Simulation summary

At the DFT (PBE) level, orthorhombic Bi$_{2}$W$_{3}$Sc$_{3}$ (Amm2) (at 2 GPa) shows an electronic density of states near the Fermi level (within about 0.2 eV) of 0.937 states/eV per atom.
According to MACE-MPA-0 (machine-learned potential), TaNbCN (P-6) has an elastic constant C$_{44}$ of 81.77 GPa, a Poisson's ratio from the Hill-averaged bulk and shear moduli of 0.370, an isotropic aggregate V$_{P}$ of 5.963 km s⁻¹, a polycrystalline shear wave velocity of 2.712 km s⁻¹ and an elastic Debye temperature θ$_{D}$ of 399.6 K.
According to HSE06 hybrid DFT, Al2ScN3 (P3m1) has a computed lowest direct band-gap energy E$_{dir}$ of 4.274 eV.
According to DFT (PBE), PdNi2 (I4/mmm) (spins alternating (110) planes) has a maximum local spin moment of 0.342 μ_B and an E − E(FM start) of 61.12 meV per Ni atom.
According to DFT (PBEsol), L12 Co$_{3}$Ti (Pm-3m) has a mean atomic volume of 11.2 A^3/atom. As measured, Co3Ti (Pm-3m) has a volume of 11.80 Å³/atom (diffraction).
According to r2SCAN+rVV10, trigonal Al$_{2}$YN$_{3}$ (P-3m1) (remark: without LO-TO splitting) has a top zone-centre optical mode of 740 cm-1.
At the DFT (PBE) level, orthorhombic NiCuAg$_{4}$Sb$_{2}$ (Pmm2) shows a mass density of 9.225 g/cm3, a ⟨d$_{NN}$⟩ of 2.816 angstrom, a length of lattice vector a of 4.652 angstrom, a lattice constant b of 5.716 angstrom, a cell parameter along the c axis of 5.397 angstrom and an average distance from the Sb site to its 12 nearest neighbors of 2.961 angstrom.
According to DFT (PBE), trigonal GaB$_{2}$AsSb$_{2}$ (P3m1) has a mass density of 5.616 g/cm3, a ⟨d$_{NN}$⟩ of 2.266 angstrom, a length of lattice vector a of 3.806 angstrom, a cell parameter along the c axis of 9.658 angstrom and an average distance from the B site to its 4 nearest neighbors of 2.272 angstrom.
At the HSE06@PBE level, a freestanding sheet of GeBi$_{2}$Te$_{4}$ (in-plane uniaxial ε = +0.8%, ⊥ shortest lattice translation) shows a computed band-gap energy of 1.35 eV.
According to DFT (PBE), Fe2Ni (I4/mmm) (at 3 GPa) has a magnetization M of 1.86 μ_B/atom.
According to r2SCAN meta-GGA, tetragonal Al$_{6}$Ni$_{2}$PtRh$_{3}$ (P4mm) (-2.25% (001) biaxial strain) has a strain perpendicular to the (001) plane of 3.674 %.
At the DFT-LDA level, cubic CaZrO3 (Pm-3m) shows a computed lowest direct band-gap energy E$_{dir}$ of 3.536 eV.